Computed values

Task: estimate the PET-MAD-S 1.6 (machine-learned potential) result for a sheet of TaS2 (+1.5% biaxial strain in its plane).
Answer: strain energy 3.384 meV/atom and mean in-plane stress (σ_xx + σ_yy)/2 (negative in compression) 1.107 N/m

Q: What does MACE-MPA-0 (machine-learned potential) give for orthorhombic Ga3P2As (space group C222)?
A: The formation energy from the elements is -0.4 eV/atom.

Q: What does AM05 give for tetragonal Sr2HfZrO6 (space group P4/mbm) (remark: doubtful: it includes the strain energy of another functional's geometry)?
A: The energy relative to the ordered I4/m structure is 0.111 meV/atom.

Task: estimate the DFT-PBEsol result for tetragonal RbCuVN2 (space group P-4m2).
Answer: atomic volume 16 Å³ per atom

Q: What does r2SCAN+D3(BJ) give for monoclinic Pt2S2SeTe (space group C2/m) (-0.5% uniaxial strain along [010])?
A: The strain energy is 0.125 meV/atom and the uniaxial tensile stress (negative in compression) is -0.554 GPa.

Q: What does DFT (LDA) give for monoclinic SbNiSe3 (space group C2/m) (at 4.5 GPa)?
A: The atomic volume is 20 Å³ per atom.

Q: What does DFT (r2SCAN) give for cubic LaBaAlTiO6 (space group F-43m) (remark: doubtful)?
A: The hole effective mass (harmonic mean over directions) is 1.082 m_e.

Task: estimate the DFT-PBEsol result for InGaSTe (space group Pmn21) (+1.5% uniaxial strain along [100]).
Answer: atomic volume 25 Å³ per atom

Q: What does DFT-PBE give for trigonal AgIn (space group P3m1)?
A: The density of states within about 0.2 eV of the Fermi energy is 0.321 states/eV per atom and the average electron speed at the Fermi level is 10.26 10⁵ m/s.

Q: What does PET-OMat-S (machine-learned potential) give for orthorhombic MgSiN2 (space group Pna21)?
A: The atomic volume is 11 Å³ per atom.

Q: What does DFT-PBEsol give for rhombohedral ordered Al0.5In0.5N (space group R-3m)?
A: The shear modulus (VRH average) is 134.8 GPa, the Hill-averaged Young's modulus is 334.5 GPa, the elastic stiffness c11 is 410.9 GPa, the elastic stiffness c12 is 133.4 GPa and the elastic stiffness c13 is 93.67 GPa.

Task: estimate the rev-vdW-DF2 result for monoclinic Ge4S2SeTe (space group Pm) (-2% biaxial strain in the (001) plane).
Answer: unit-cell parameter a 4.379 Å, lattice parameter b 3.788 Å, length of lattice vector c 10.99 Å, ρ_calc 5.112 g/cm^3, average nearest-neighbor distance ⟨d_NN⟩ 2.529 Å and minimum first-shell distance around Ge 2.438 Å

Q: What does DFT (r2SCAN) give for Cd3ZnS4 (space group Pm)?
A: The atomic volume is 24 Å³ per atom.

Task: estimate the DFT (r2SCAN) result for YBa2NbO6 (space group P4/mmm).
Answer: atomic volume 15 Å³ per atom
Experiment gives YBa2NbO6 (Fm-3m) a volume of 14.99 Å³/atom (diffraction).

Q: What does optB88-vdW give for tetragonal Ni2Zn2SbAs (space group P4mm) (-1% uniaxial strain along [001])?
A: The atomic volume is 15 Å³ per atom.

Task: estimate the rev-vdW-DF2 result for HfSnO4 (space group P21/m) (on the lattice of HfTiO4).
Answer: average electron effective mass 0.48 m_e